formula, symmetry, system, measured, theory, result
hcp hafnium metal, -, -, -, PBEsol, lowest optical phonon at the zone centre (negative if imaginary) 79.78 cm⁻¹
C1 Ge2 Si1, No. 187, -, -, LDA, lowest optical phonon at the zone centre (negative if imaginary) -207.2 cm⁻¹
Ag3 Li2, No. 139, -, -, PBEsol, lowest optical phonon at the zone centre (negative if imaginary) 78.73 cm⁻¹
As1 B1 In1 P1, No. 25, -, -, PET-OMat-S (machine-learned potential), lowest optical phonon at the zone centre (negative if imaginary) 85.03 cm⁻¹
SrLaGaO4 (strontium lanthanum gallate), No. 107, -, "SrLaGaO4 (tetragonal, I4/mmm): electronic permittivity = 4.54 (along a, infrared reflectance); SrLaGaO4 (alloy, I4/mmm): refractive index = 2.0189 (in the basal plane, ellipsometry at 488 nm)", PBEsol, lowest optical phonon at the zone centre (negative if imaginary) 91.49 cm⁻¹; mean electronic relative permittivity 4.524; long-wavelength refractive index (mean over directions) 2.127; birefringence (extraordinary less ordinary index) 0.048
2H-copper(I) gallium oxide, No. 194, +1% biaxial strain in the (0001) plane, -, PBE, lowest optical phonon at the zone centre (negative if imaginary) 49.38 cm⁻¹; mean electronic relative permittivity 5.763; long-wavelength refractive index (mean over directions) 2.401
Nb1 S4 W1, No. 187, +0.5% biaxial strain in the (0001) plane, -, PBE+D3(BJ), lowest optical phonon at the zone centre (negative if imaginary) 27.34 cm⁻¹
Au4InGe, P-6m2, -, -, PET-MAD-S 1.6 (machine-learned potential), lowest optical phonon at the zone centre (negative if imaginary) -38.55 cm⁻¹
Ge1 Si2, No. 119, +2% uniaxial strain along [001], -, PET-OMAD-S (machine-learned potential), lowest optical phonon at the zone centre (negative if imaginary) 95.10 cm⁻¹
L12 Cu3Ag, No. 221, +2% biaxial strain in the (001) plane, -, AM05, lowest optical phonon at the zone centre (negative if imaginary) 139.2 cm⁻¹
CdHgPCl, Pmm2, +1.2% biaxial strain in the (010) plane, -, MACE-MPA-0 (machine-learned potential), lowest optical phonon at the zone centre (negative if imaginary) 45.81 cm⁻¹
Fe3Au, Pm-3m, -, -, LDA, lowest optical phonon at the zone centre (negative if imaginary) 138.4 cm⁻¹
α-copper indium selenide, -, at 0.5 GPa, -, PBE, lowest optical phonon at the zone centre (negative if imaginary) 55.98 cm⁻¹
Co4 Fe2 Mn1 Ni5, No. 25, -, -, MEAM (force field), lowest optical phonon at the zone centre (negative if imaginary) 97.51 cm⁻¹
Ba4 Nb1 S8 Sb1, No. 12, -, -, SevenNet-l3i5 (machine-learned potential), lowest optical phonon at the zone centre (negative if imaginary) -84.10 cm⁻¹
cinnabar-type mercury(II) telluride, -, "+2.25% biaxial strain in the (0001) plane, other dimensions held", -, r²SCAN, lowest optical phonon at the zone centre (negative if imaginary) 22.23 cm⁻¹